First-principles data

Task: estimate the r2SCAN+rVV10 result for Cs2EuI4 (I4/mmm).
Answer: cell volume per atom 53.2 Å3/atom

Q: What does DFT-r2SCAN give for orthorhombic BiAlMg$_{14}$ (Amm2)?
A: The cell volume per atom is 22.6 Å3/atom.

Task: estimate the DFT-r2SCAN result for the Sr-Ru-Ga compound SrRuGa (P4/nmm, tetragonal).
Answer: cell volume per atom 23.8 Å3/atom

Q: What does DFT-r2SCAN give for the Hf-Co-Ga compound HfCoGa (P$\bar{6}$2m, hexagonal)?
A: The cell volume per atom is 15.1 Å3/atom.

Task: estimate the DFT-r2SCAN result for BaSr4Mg (P4/mmm).
Answer: cell volume per atom 51.9 Å3/atom

Task: estimate the DFT-r2SCAN result for O$_5$TeTl$_4$ (P$\bar{1}$, triclinic).
Answer: cell volume per atom 18.7 Å3/atom

Task: estimate the DFT-r2SCAN result for the sodium molybdenum oxide Na$_6$Mo$_{10}$O$_{33}$ (P$\bar{1}$, triclinic).
Answer: cell volume per atom 13.8 Å3/atom
As measured, it has a volume of 13.54 Å³/atom (diffraction).

Q: What does DFT-r2SCAN give for the lithium bismuth copper oxide LiBiCuO$_3$ (P$\bar{1}$, triclinic)?
A: The cell volume per atom is 13.3 Å3/atom.

Task: estimate the r2SCAN+rVV10 result for the aluminum titanium telluride AlTi$_4$Te$_8$ (F$\bar{4}$3m, cubic).
Answer: cell volume per atom 27.5 Å3/atom

Task: estimate the r2SCAN+U result for Ag$_3$Br$_2$CrF$_6$ (P$\bar{1}$, triclinic).
Answer: cell volume per atom 16.7 Å3/atom

Q: What does DFT-r2SCAN give for the yttrium iridium silicide Y$_4$Ir$_{13}$Si$_9$ (Pmmn, orthorhombic)?
A: The cell volume per atom is 15.7 Å3/atom.

Task: estimate the DFT-r2SCAN result for NSc$_4$Si$_2$ (I4/mmm, tetragonal).
Answer: cell volume per atom 18.1 Å3/atom

Task: estimate the DFT-r2SCAN result for Sr$_2$CmSbO$_6$ (P2$_1$/c, monoclinic).
Answer: cell volume per atom 14.7 Å3/atom

Task: estimate the r2SCAN+rVV10 result for the sodium palladium protactinium telluride NaPdPaTe$_3$ (Cmcm, orthorhombic).
Answer: cell volume per atom 28.3 Å3/atom

Q: What does r2SCAN+rVV10 give for the calcium yttrium selenide Ca$_4$YSe$_5$ (I4/mmm, tetragonal)?
A: The cell volume per atom is 25.1 Å3/atom.

Q: What does r2SCAN+U give for the lithium lead molybdenum fluoride LiPbMoF$_6$ (P$\bar{3}$1c, trigonal)?
A: The cell volume per atom is 14.7 Å3/atom.

Q: What does DFT-r2SCAN give for the europium germanide EuGe$_3$ (P6$_3$/mmc, hexagonal)?
A: The cell volume per atom is 21.7 Å3/atom.

Task: estimate the r2SCAN+rVV10 result for AcF$_2$I (P$\bar{3}$m1, trigonal).
Answer: cell volume per atom 24.0 Å3/atom

Q: What does DFT-r2SCAN give for the Ca-Ni-In compound Ca$_3$Ni$_2$In$_7$ (Cmmm, orthorhombic)?
A: The cell volume per atom is 24.1 Å3/atom.

Task: estimate the DFT-r2SCAN result for the Sc-Cu-Zn compound Sc$_{11}$Cu$_4$Zn$_9$ (Cmmm, orthorhombic).
Answer: cell volume per atom 17.7 Å3/atom

Task: estimate the DFT-r2SCAN result for ScCuAgZn (F-43m).
Answer: cell volume per atom 16.0 Å3/atom

Task: estimate the DFT-r2SCAN result for the lead cadmium fluoride PbCdF$_4$ (P4/mmm, tetragonal).
Answer: cell volume per atom 15.0 Å3/atom

Q: What does DFT-r2SCAN give for the Hf-Ti-Ir compound HfTiIr$_2$ (Cmcm, orthorhombic)?
A: The cell volume per atom is 16.3 Å3/atom.

Q: What does DFT-r2SCAN give for Y2ZrAg (P4/mmm)?
A: The cell volume per atom is 25.7 Å3/atom.